Simulation summary

Cu2B2S3Se (Pc), -3% uniaxial strain along [100] by PBEsol -> theoretical E_g^dir 1.294 eV
TiNiCu4Al2 (Pmmm) by r2SCAN+rVV10 -> density of states within about 0.2 eV of the Fermi energy 0.554 states/eV per atom
RuCu₈ (I4/mmm) by PET-OMat-S (machine-learned potential) -> Voigt–Reuss–Hill shear modulus 49.31 GPa, Young's modulus (Voigt–Reuss–Hill average) 133.7 GPa, c11 233.5 GPa, c12 87.84 GPa, c13 141.6 GPa, c33 175.8 GPa
15R-ZnS (R3m) by PBEsol -> m_e* 0.17 mₑ; vs experiment: ZnS (hexagonal (C6v)): electron mass = 0.28 m_e (single crystal)
KLiNb₂Se₆ (R3) by r2SCAN -> volume 29.5 Å3/atom
Mn₂Co₄AlGe (R3̄m) by PET-OMat-S (machine-learned potential) -> bulk elastic modulus 215 GPa
TiPdGe (P-62m), +1.6% uniaxial strain along [0001] by AM05 -> density of states within about 0.2 eV of the Fermi energy 0.581 states/eV per atom
Ba6SnSiO2 (P4/mmm) by SevenNet-l3i5 (machine-learned potential) -> heat of formation -1.30 eV atom⁻¹
NiBiNO (P4/nmm) by PBEsol+DMFT -> largest long-lived d-shell local moment in the paramagnetic state 0.053 μB, largest equal-time local magnetic moment of any d shell 1.054 μB, m*/m_band 1.145
ScHOSe (P21/m) by MS2 -> heat of formation -1.91 eV atom⁻¹
Pt₄CoNi₅ (P4/mmm) by HSEsol -> magnetic moment 0.84 Bohr magnetons per atom
RuAgF₆ (P3̄1c), at 10 GPa by r2SCAN -> maximum local spin moment 1.684 μB
Na₂PbZn₂S₄ (C2/m) by HSE06 -> theoretical E_g^dir 2.506 eV
AuAg2In2 (I4mm) by rMS-RPBEl (remark: doubtful: it includes the strain energy of another functional's geometry) -> heat of formation -0.06 eV atom⁻¹
Cu₂MgCl₄ (Aem2) by PBEsol -> m_e* 0.35 mₑ
WCoGe (Pnma) by r2SCAN -> density of states within about 0.4 eV of the Fermi energy 0.642 states/eV per atom
Ta₃Pd (Cmmm) by PBEsol -> bulk elastic modulus 214 GPa
half-Heusler MgCuSb by LDA -> volume 19.2 Å3/atom; vs experiment: volume = 19.55 Å³/atom (diffraction)
PbZnSSe (P63mc) by vdW-DF-C09 -> m_e* 0.82 mₑ
PdTa₂Se₆ (C2/m) by r2SCAN+D3(BJ) -> density of states within about 0.2 eV of the Fermi energy 0.476 states/eV per atom
Co3RuAl2 (Cm) by PBEsol -> density of states within about 0.2 eV of the Fermi energy 1.202 states/eV per atom, spin polarization near the Fermi level -22.15 %, maximum local spin moment 0.819 μB
Ag₂Ge₃ (P6₃/mmc) by LDA (remark: doubtful) -> density of states within about 0.2 eV of the Fermi energy 0.484 states/eV per atom
Au₂HgSnSSe₃ (Cm), on the lattice of Ag2HgSnSSe3 by LMBJ -> theoretical electronic band gap 0.00 eV
VS2 (R3m) by r2SCAN+D3(BJ) -> density of states within about 0.2 eV of the Fermi energy 0.825 states/eV per atom